Crystal; Symmetry; Method; Heat of formation [eV/atom]; measured
rhombohedral CaCeAs₂; R-3m; r²SCAN; -1.52; -
rhombohedral WAs₂Te₂; R3m; r2SCAN+rVV10; -0.04; -
orthorhombic Fe₂Co; Cmcm; r²SCAN; -0.17; -
rhombohedral MgBe₄Se₄S; R3m; r2SCAN+rVV10; -1.06; -
ScTiO2(BO3); Cc; HSE06; -3.15; -
YMnNbO6; Cm; r²SCAN; -2.90; -
PrPa2Ni3; Cmcm; r²SCAN; -0.26; -
orthorhombic CsAg₂TaTe₄; Pna2₁; r²SCAN; -0.56; -
monoclinic Mg₂GaSbN₄; Pc; r²SCAN; -0.58; -
trigonal Rh₅Ga₅Sb; P3m1; r2SCAN+rVV10; -0.64; -
ScTiRuIr; F-43m; r²SCAN; -0.93; -
monoclinic Ac₄AsS₃; C2/m; r²SCAN; -2.19; -
triclinic KGeNbO₅; P-1; r2SCAN+rVV10; -2.45; -
trigonal ZnBe₇O₈; P3m1; r²SCAN; -2.75; -
monoclinic Na₁₀CaPdSc₆O₁₆; C2/m; r²SCAN; -2.66; -
hexagonal HfBeSi; P-6m2; r2SCAN+rVV10; -0.70; -
cubic Na₁₆In₄SnTe₁₂; I23; HSE06; -0.84; -
trigonal RbK₄Ba; P-3m1; r²SCAN; 0.03; -
hexagonal Mg₃Ga₂B₁₀; P6/mmm; r²SCAN; 0.04; -
tetragonal Th₃Ge₂; P4/mbm; r²SCAN; -0.75; -
orthorhombic PtAu₃H₂; Cmcm; r2SCAN+D4; 0.01; -
tetragonal Nb₂Ni; P4₂/mnm; r²SCAN; -0.12; -
geikielite (MgTiO₃); -; r2SCAN+U; -3.25; formation enthalpy = -1570 kJ/mol (298 K, Kubaschewski's thermochemical tables)
trigonal Ge₃Te₂Se; P3m1; r2SCAN+rVV10; -0.08; -